Calculated properties

| Crystal | Symmetry | Case | Functional | Remark | Result | experimental value |
|---|---|---|---|---|---|---|
| Mn₆C₂O | P4̄2₁m, tetragonal | - | HSE | - | density of states within about 0.4 eV of the Fermi energy 0.305 states/eV per atom; degree of spin polarisation around EF -25.89 %; largest on-site spin moment 3.753 μB | - |
| GaAl₃SbAs₃ | P3m1, trigonal | -1.2% biaxial strain in the (0001) plane | r²SCAN | - | mean atomic volume 24.0 Å³ per atom | - |
| NaCa2BiO5 | Immm | - | GGA-PBEsol | without LO-TO splitting | highest optical phonon frequency at Γ 685 1/cm | - |
| HfZr₂TiN₄ | Pmmm, orthorhombic | - | GGA-PBEsol | - | density of states within about 0.4 eV of the Fermi energy 0.349 states/eV per atom | - |
| YNaPb₂S₄ | P2/m, monoclinic | - | SCAN+rVV10 | - | mean atomic volume 24.0 Å³ per atom | - |
| Cd2Sn5S7 | R3m | - | HSE | doubtful: it includes the strain energy of another functional's geometry | enthalpy of formation -0.32 eV/atom | - |
| C18H8N4O2 | C2/m | - | r2SCAN+D3(BJ) | - | mean atomic volume 9.6 Å³ per atom | volume 10.04 Å³/atom (296 K, diffraction) |
| CaHOBr | P6₃mc, hexagonal | - | r²SCAN | - | mean atomic volume 17.4 Å³ per atom | - |
| SnCd5Se3TeS2 | Cm | - | WC | - | density of states within about 0.4 eV of the Fermi energy 0.099 states/eV per atom | - |
| TiPtO₄ | Imm2, orthorhombic | - | DFT-LDA | doubtful: it includes the strain energy of another functional's geometry | total-energy difference E − E(ordered P2/m) 12.37 meV per atom | - |
| Ta₂Ru₇Co | P3m1, trigonal | - | GGA-PBEsol | - | density of states within about 0.2 eV of the Fermi energy 0.930 states/eV per atom; degree of spin polarisation around EF -3.21 %; largest on-site spin moment 0.798 μB | - |
| Nb2SnSe6 | C2/m | - | MS2 | - | density of states within about 0.2 eV of the Fermi energy 0.473 states/eV per atom | - |
| Cd4ZnGaN2 | P-6m2 | - | r²SCAN | - | mean atomic volume 17.0 Å³ per atom | - |
| Co₄P₆N₁₂O | I4̄3m, cubic | - | PBEsol+DMFT | not the ground state | largest long-lived d-shell local moment in the paramagnetic state 2.837 μB; largest instantaneous d-shell magnetic moment 2.868 μB | - |
| PdInSn₄ | P4/mmm, tetragonal | - | DFT-LDA | - | enthalpy of formation -0.14 eV/atom | - |
| V₂O₅ | Pnma, orthorhombic | - | BEEF-vdW | - | 50th-percentile optical transition energy 5.308 eV | - |